{"formula": "rock-salt PbTe", "sg": "Fm-3m", "case": "at 3 GPa", "xc": "GW (G₀W₀@PBE)", "calculated Eg^dir [eV]": 0.754, "measured": "PbTe (rocksalt, Fm-3m) at ambient pressure: smallest direct gap = 0.32 eV (300 K, direct)"}
{"formula": "MoSSe", "sg": "P3m1", "case": "+0.75% biaxial strain in the (0001) plane", "xc": "r2SCAN meta-GGA", "calculated Eg^dir [eV]": 0.882}
{"formula": "trigonal GeSb4Te7", "xc": "DFT-LDA", "remark": "doubtful: the gap is so narrow that the bands may be crossed or inverted", "calculated Eg^dir [eV]": 0.064}
{"formula": "Mo4Te7S", "sg": "Cm", "case": "+1.5% biaxial strain in the (001) plane", "xc": "HSE06@PBE", "calculated Eg^dir [eV]": 1.256}
{"formula": "SnBr4", "sg": "P21/c", "xc": "optB86b-vdW", "calculated Eg^dir [eV]": 2.450}
{"formula": "h-BN", "sg": "P63/mmc", "case": "-3% biaxial strain in the (0001) plane", "xc": "GW (G₀W₀@PBE)", "calculated Eg^dir [eV]": 5.465, "measured": "BN (hexagonal (layered), P63/mmc): smallest direct gap = 6.42 eV (film, 300 K, photocurrent excitation spectroscopy)"}
{"formula": "SnGeHf2O8", "sg": "Cmm2", "case": "at 6 GPa", "xc": "PBE0", "calculated Eg^dir [eV]": 5.009}
{"formula": "ScGaB2N4", "sg": "P-42m", "case": "+0.8% uniaxial strain along [110]", "xc": "GW (G₀W₀@PBE)", "calculated Eg^dir [eV]": 3.746}
{"formula": "PbSnAs2", "sg": "R3m", "xc": "r2SCAN meta-GGA", "calculated Eg^dir [eV]": 0.680}
{"formula": "rock-salt SrSe", "xc": "GW (G₀W₀@PBE)", "calculated Eg^dir [eV]": 4.197, "measured": "smallest direct gap = 4.47 eV (NaCl type, single crystal, 2 K, direct gap at X point)"}
{"formula": "LaScTa2Se8", "sg": "Cm", "xc": "HSE06 hybrid DFT", "calculated Eg^dir [eV]": 1.244}
{"formula": "ScInN2", "sg": "R-3m", "case": "-1.2% biaxial strain in the (0001) plane", "xc": "r2SCAN meta-GGA", "calculated Eg^dir [eV]": 3.183}
{"formula": "vacancy-ordered double perovskite Cs2SnCl6", "sg": "Fm-3m", "case": "-1.5% biaxial strain in the (001) plane", "xc": "HSE06@PBE", "calculated Eg^dir [eV]": 3.943, "measured": "unstrained Cs2SnCl6 (Fm-3m): optical gap = 4.89 eV (powder, diffuse reflectance)"}
{"formula": "α-quartz BeF2", "sg": "P3121", "case": "+1.5% biaxial strain in the (0001) plane, other dimensions held", "xc": "DFT-LDA", "calculated Eg^dir [eV]": 8.232}
{"formula": "Ba2ZrTiO6", "sg": "Fm-3m", "case": "at 7.5 GPa", "xc": "DFT (PBE)", "calculated Eg^dir [eV]": 2.442}
{"formula": "InGaSSe", "sg": "P-6m2", "case": "-1% biaxial strain in the (0001) plane", "xc": "HSE06@PBE", "calculated Eg^dir [eV]": 1.526}
{"formula": "RbLaAu4O8", "sg": "I-4", "xc": "HSE06@PBE", "calculated Eg^dir [eV]": 3.257}
{"formula": "YScO3", "sg": "P3m1", "case": "on the lattice of LaScO3", "xc": "DFT (PBE)", "calculated Eg^dir [eV]": 3.588}
{"formula": "Zr3S4Se2", "case": "atomically thin sheet", "xc": "DFT (PBEsol)", "calculated Eg^dir [eV]": 0.838}
{"formula": "LiF2H", "sg": "R-3m", "case": "+2% biaxial strain in the (0001) plane, other dimensions held", "xc": "PBE0@PBE", "calculated Eg^dir [eV]": 10.90}
{"formula": "SrZrO3", "sg": "P4mm", "xc": "HSE06@PBE", "calculated Eg^dir [eV]": 5.616}
{"formula": "LiOH", "sg": "R3m", "xc": "HSE03", "calculated Eg^dir [eV]": 6.446}
{"formula": "tetragonal BaTiO3", "sg": "P4mm", "case": "+0.5% uniaxial strain along [001]", "xc": "GW (G₀W₀@LDA)", "calculated Eg^dir [eV]": 3.971, "measured": "unstrained BaTiO3 (tetragonal, P4mm): smallest direct gap = 3.05 eV (single crystal, 298 K, from k^2 extrapolation, optical absorption edge)"}
{"formula": "Ba2ScNbO6", "sg": "P4/mmm", "case": "-2% biaxial strain in the (001) plane", "xc": "DFT (PBEsol)", "calculated Eg^dir [eV]": 0.639}
{"formula": "AlB5N4P2", "sg": "Cm", "xc": "PBE+D3(BJ)", "calculated Eg^dir [eV]": 1.149}
{"formula": "SnSc2Se4", "case": "atomically thin sheet", "xc": "HSE06 hybrid DFT", "calculated Eg^dir [eV]": 1.286}
{"formula": "In2GaP3", "sg": "Imm2", "xc": "HSE06@PBE", "calculated Eg^dir [eV]": 1.785}
{"formula": "Mg3Zn2S5", "sg": "I4/mmm", "xc": "HSEsol", "calculated Eg^dir [eV]": 2.355}
{"formula": "AlB3N4", "sg": "P-6m2", "xc": "GW (G₀W₀@PBE)", "calculated Eg^dir [eV]": 4.790}
{"formula": "Ga5AlP4As2", "sg": "Cm", "case": "-1.5% biaxial strain in the (100) plane", "xc": "PBEsol+SOC", "calculated Eg^dir [eV]": 1.315}
{"formula": "HfSiC2", "sg": "P63mc", "xc": "DFT (PBEsol)", "calculated Eg^dir [eV]": 1.047}
{"formula": "wurtzite AlP", "sg": "P63mc", "case": "+2% uniaxial strain along [1-100]", "xc": "BLYP", "calculated Eg^dir [eV]": 2.160, "measured": "unstrained AlP (cubic, F-43m): smallest direct gap = 3.6 eV (4.2 K, at Γ point)"}